AlGaInN3 [P3m1, no. 156] (at 5 GPa) was studied in r2SCAN, where its volume equals 12 Å³/atom.

CaGa3Pd2 [P6/mmm, no. 191] was studied in HSE06, where its volume equals 18 Å³/atom.

Si4TaTi [Amm2, no. 38] was studied in PET-OMat-S (machine-learned potential), where its volume equals 15 Å³/atom.

Within PET-OMat-S (machine-learned potential), Ni2PtSi3 [P4/mmm, no. 123] is found to have a volume of 12 Å³/atom.

Within PBEsol, Li4MgN2 [R-3m, no. 166] is found to have a volume of 11 Å³/atom.

Within PET-OMat-S (machine-learned potential), Ga2Na2OSe3 [C2, no. 5] is found to have a volume of 23 Å³/atom.

palladium ditelluride [P-3m1, no. 164] (-0.75% uniaxial deformation along [0001]) was studied in LDA, where its volume equals 23 Å³/atom. In the lab, unstrained PdTe2 (P-3m1) shows a volume of 23.90 Å³/atom (113 K, diffraction).

TaGa2Al3 [P-4m2] was studied in r2SCAN, where its volume equals 17 Å³/atom.

GeIn2MgN4 [I-4, no. 82] was studied in AM05, where its volume equals 14 Å³/atom.

Within r²SCAN0, AuC4N4Rb3 [R3c, no. 161] is found to have a volume of 22 Å³/atom.

CuNiRhSn [F-43m, no. 216] was studied in AM05, where its volume equals 14 Å³/atom.

AuZrAsO5 [C2/c] was studied in SevenNet-0 (machine-learned potential), where its volume equals 15 Å³/atom.

Within HSE06, NaRhTe2 [R-3m, no. 166] is found to have a volume of 25 Å³/atom.

Within HISS, CaSn2 [P-3m1, no. 164] is found to have a volume of 31 Å³/atom.

Within PBEsol, MgYIr2Ga2 [P-3m1] is found to have a volume of 17 Å³/atom.

Within r2SCAN, lonsdaleite-type elemental tin is found to have a volume of 35 Å³/atom. In the lab, Sn (I41/amd) shows a volume of 27.05 Å³/atom (diffraction).

Within PET-OMAD-S (machine-learned potential), Mg3Hf2TiIr3Ga3 [Imm2] (+1.2% biaxial strain in the (001) plane) is found to have a volume of 16 Å³/atom.

Li3AgBr4 [I-42m] was studied in LDA, where its volume equals 24 Å³/atom.

molybdenum diphosphide [Cmc2_1, no. 36] was studied in r2SCAN, where its volume equals 15 Å³/atom.

Within r2SCAN, HfAg5 [P4/mmm] is found to have a volume of 18 Å³/atom.

CaGeO8P2 [C2/m, no. 12] was studied in r²SCAN+D3(BJ)-ATM, where its volume equals 11 Å³/atom. Experiment gives CaGeO8P2 (C2/c) a volume of 11.48 Å³/atom (293 K, diffraction).

Within r2SCAN, CuN2S2Y3 [P-4m2, no. 115] is found to have a volume of 20 Å³/atom.

Within r2SCAN, CuHfTi [I4mm, no. 107] is found to have a volume of 17 Å³/atom.

Within PET-OMat-S (machine-learned potential), AuLa4Ru [Cmmm, no. 65] is found to have a volume of 36 Å³/atom.